DFT results

wurtzite ZnS (P6_3mc), (10-10) surface, 6.6 Å film by HSE06@PBE → calculated E_gap 3.58 eV; vs measured: bulk ZnS (P63mc): band gap 3.87 eV
1T-SnSSe, nanosheet, 2 layers by RPBE+D3 (remark: doubtful) → E_vac − E_CBM 4.89 eV
TaW6 (C2/m), (001) surface, 21.1 Å film by PBEsol → mean NN distance 2.691 Å, film thickness measured between the outermost atomic centers 19.65 Å, shortest interatomic distance 2.590 Å
PtTe (R-3m), sheet, 3 layers by rev-vdW-DF2 → vacuum work function 4.77 eV
GaAlO3 (R-3), Zn substituting for Al, 25% Zn by HSE06 → calculated largest energy gap near the Fermi level 4.346 eV, calculated HOMO-LUMO energy gap ΔEHL 0.000 eV, total magnetization of the cell 1 μB, maximum atom-resolved spin moment 0.133 μB; vs measured: GaAlO3 (alloy, R-3c): band gap 6.45 eV (film, XPS energy-loss onset)
InGaAsBi (R3m) by PBEsol → E_f -0.07 eV/atom
IrAl, slab cut parallel to the (110) plane, about 11 Å thick, with Pt for the outermost Al by PBEsol → vacuum work function 5.71 eV
TaVNb4N6 (P-62m) by PET-MAD-S 1.6 (machine-learned potential) → elastic Debye temperature θD 714.4 K
rock-salt BaO (Fm-3m) by HSE06@PBE → calculated E_gap 3.63 eV; vs measured: band gap 4.0 eV (rocksalt)
Sn2CGe (P6_3mc), (10-10) surface, 16.9 Å film by PBE (remark: doubtful: it includes the strain energy of another functional's geometry) → surface energy γ 0.31 J m-2
ordered Ba0.5Sr0.5FI, nanosheet by r2SCAN → valence band maximum below the vacuum level 7.11 eV
Co, slab cut parallel to the (001) plane, about 12 Å thick, with Ni for the outermost Co by WC → calculated E_gap 0.00 eV
In3Ga2P2As3 (Imm2) by HSE06@PBE → calculated E_gap 0.82 eV
Ru2RhPt (Pmm2) by SCAN → average DOS within approximately ±0.4 eV of the Fermi level 1.194 states/eV per atom
ordered Zr0.25Ti0.75Si (Cmc2_1), neutral silicon vacancy defect (site 2 of 3), 32-atom cell by r2SCAN → average displacement of first-nearest-neighbor atoms away from the defect site 0.007 Å, largest displacement magnitude among host-lattice atoms 0.080 Å
ordered LiCl0.5Br0.5 (P3m1), neutral chlorine vacancy defect, 36-atom cell by PBEsol → total magnetization of the cell 1 μB, maximum atom-resolved spin moment 0.041 μB